| crystal | symmetry | case | method | average volume per atom [Å³/atom] | expt. |
|---|---|---|---|---|---|
| SnSi11 | P-4m2 | +3% biaxial strain in the (001) plane | PBEsol | 22 | - |
| cubic Rb2Se | - | at 2 gigapascals | PET-OMAD-S (machine-learned potential) | 38 | Rb2Se (Fm-3m) at ambient pressure: volume = 42.97 Å³/atom (diffraction) |
| AuAl | Pm-3m | - | r2SCAN+D3(BJ) | 16 | - |
| Fe2Pt3Ni3 | P4mm | - | EAM (force field) | 12 | - |
| Mg2Zn5O7 | R3m | at 8 gigapascals | PET-OMAD-S+D3(BJ) (machine-learned potential) | 11 | - |
| RhAl3 | Pm-3m | -2% [111] uniaxial strain | PET-OMat-S (machine-learned potential) | 14 | - |
| rock-salt BaO | Fm-3m | at 2 GPa | revTPSS | 21 | - |
| Pr2CN2O2 | P-3m1 | -0.75% [11-20] uniaxial strain | PBEsol | 15 | - |